Computed values

Calculations on PdHfSe₄ in P2/m with PET-OMAD-S (machine-learned potential) (remark: doubtful: it includes the strain energy of another functional's geometry) yield a formation enthalpy of -0.72 eV/atom.
Calculations on α-cristobalite-like CO₂ in P4₁2₁2 with CHGNet 0.3.0 (machine-learned potential) yield a K_0 of 100 GPa. When CO2 (I, Pa-3) is measured, the bulk modulus is 6.1 GPa.
With PET-OMat-S (machine-learned potential), we obtain for GeSb2Se4 in I-4m2 (remark: without LO-TO splitting) an ω_max(Γ) of 138 cm^-1.
With r2SCAN+rVV10, we obtain for MnAsTe₃ in C2/m a near-Fermi-level density of states (DOS, window half-width ≈ 0.2 eV) of 0.303 states/eV per atom and a maximum spin magnetic moment on a single atom of 3.384 Bohr magnetons.
With PBE+D3(BJ), we obtain for SnCuO₂ in Imma (remark: not the ground state) a formation enthalpy of -0.78 eV/atom.
With PET-OMAD-S (machine-learned potential), we obtain for 4H-C an atomic volume of 5.6 Å³/atom. When C (Fd-3m) is measured, the volume is 5.67 Å³/atom (diffraction).
Calculations on ordered InAs₀.₇₅Sb₀.₂₅ in Amm2 with DFT-PBEsol (remark: doubtful) yield a VRH shear modulus G of 23.88 GPa, a modulus of elasticity (Hill average) of 62.05 GPa, a Poisson's ratio (Voigt–Reuss–Hill average) of 0.299, a Vickers hardness (empirical model) of 3.606 GPa, an aggregate compressional wave velocity V_P of 3.853 km/s and a S-wave velocity of the polycrystalline material of 2.064 km/s.
With DFT (LDA), we obtain for CoIr in R3̄m (+3.6% [112̄0] uniaxial strain, lateral dimensions fixed) an average nearest-neighbor distance ⟨d_NN⟩ of 2.548 angstrom, a shortest Ir–X distance (X in the first shell) of 2.548 angstrom and a distance from Ir to its farthest first-shell neighbor of 2.706 angstrom.
With DFT-r2SCAN, we obtain for InBAl₂Sb₄ in Pm a calculated band gap of 0.21 eV.
With MACE-MPA-0 (machine-learned potential), we obtain for 2H-SiC in P6₃mc a VRH shear modulus G of 161.7 GPa, a modulus of elasticity (Hill average) of 388.8 GPa, a c11 of 456.1 GPa, a c12 of 132.9 GPa, a c13 of 52.50 GPa and a c33 of 572.6 GPa. Experiment gives SiC (4-layer polytype, P63mc) a Young's modulus of 434 GPa (ceramic, mixed 4H/6H, powder with 0.98 wt% O, 3.12 g/cm3). Experiment gives SiC (phase not stated) a shear modulus of 181 GPa (ceramic, 99.99% purity).
With r2SCAN+rVV10, we obtain for CdI2-type HfSe₂ (-0.75% biaxial strain parallel to (0001)) a strain energy E_s of 1.426 meV/atom and a mean biaxial stress (tension positive) of -1.156 GPa.
With WC, we obtain for HfPbCa₂O₆ in I4/m (remark: doubtful) a hole effective mass m_h* harmonically averaged over directions of 4.604 m0.
With HSEsol, we obtain for VMoS₄ in P6̄m2 (P = 2 GPa) a maximum spin magnetic moment on a single atom of 1.096 Bohr magnetons.
Calculations on Au₃PtCo₂Fe₂ in P4mm with MACE-MPA-0 (machine-learned potential) yield a VRH shear modulus G of 47.32 GPa, a modulus of elasticity (Hill average) of 127.6 GPa, a c11 of 201.6 GPa, a c12 of 113.8 GPa, a c13 of 117.8 GPa and a c33 of 168.1 GPa.
Calculations on ordered Mg₀.₇₅Zn₀.₂₅O in R3̄m with rigid-ion Morse (force field) yield a lowest zone-center optical phonon frequency (negative if imaginary) of 131.7 cm^-1.
With DFT-PBE, we obtain for HfO₂ in P4₂/nmc (P = 2.5 GPa) a volume change of -1.380 %.
Calculations on GeF2 in Pnma (+3% uniaxial strain along [010], other dimensions held) with rev-vdW-DF2 yield a conduction-band effective mass of 1.05 m0.
Calculations on ZnSiN2 in R-3m (-3% biaxial strain in the (0001) plane, other dimensions held) with HSE06@PBE yield a calculated band gap of 3.96 eV.
With DFT-r2SCAN, we obtain for zinc-blende InSb in F-43m (-1% uniaxial strain along [111]) a lowest zone-center optical phonon frequency (negative if imaginary) of 174.5 cm^-1.
Calculations on ordered In₀.₂₅Ga₀.₇₅N in P3m1 with GW (G0W0@PBE) yield a calculated smallest valence-to-conduction band gap at the same k-point of 1.435 eV. Experimentally, In0.25Ga0.75N (alloy, P63mc) has a band gap of 2.55 eV (film, 105 nm, 295 K, optical transmission).
Calculations on Al₃PAsSb in Cm with GW (G0W0@PBE) yield a calculated smallest valence-to-conduction band gap at the same k-point of 1.617 eV.
Calculations on AlGa₂As₃ in Imm2 (-2% biaxial strain parallel to (001)) with PBE0@PBE yield a calculated band gap of 2.44 eV.
With DFT-r2SCAN, we obtain for MgInAlO4 in Imma (-2.25% biaxial strain in the (001) plane) a hole effective mass m_h* harmonically averaged over directions of 1.535 m0, a strain energy E_s of 8.585 meV/atom and a mean biaxial stress (tension positive) of -5.497 GPa.
With DFT-HSE06, we obtain for a 2D sheet of PbSnSe₂ (remark: doubtful) an IP of 4.37 eV.
With DFT-r2SCAN, we obtain for TiMgO₃ in R3m a conduction-band effective mass of 0.47 m0.
Calculations on ordered Ga₀.₂₅In₀.₇₅N in P4̄3m with PET-OMAD-S (machine-learned potential) yield a formation enthalpy of -0.13 eV/atom.
With DFT-PBE, we obtain for Sc₂InN₃ in P3m1 an atomic volume of 15.0 Å³/atom.
Calculations on NaPSe₂ in C2/m with DFT-PBEsol (remark: doubtful: it includes the strain energy of another functional's geometry) yield a formation enthalpy of -0.45 eV/atom.
Calculations on Sn₃ZrS₄Se₄ in P3m1 (-1.2% biaxial strain parallel to (0001)) with PET-MAD-S 1.6+D3(BJ) (machine-learned potential) yield an atomic volume of 24.1 Å³/atom.
With PET-MAD-S 1.6 (machine-learned potential), we obtain for In2Ga2N3As in Pmm2 a VRH shear modulus G of 56.23 GPa and a modulus of elasticity (Hill average) of 146.2 GPa.
With rev-vdW-DF2, we obtain for AlB3N4 in Pmm2 a conduction-band effective mass of 1.05 m0.
Calculations on WTaSe₄ in P3̄m1 with PBE+D3(BJ) yield an atomic volume of 20.6 Å³/atom.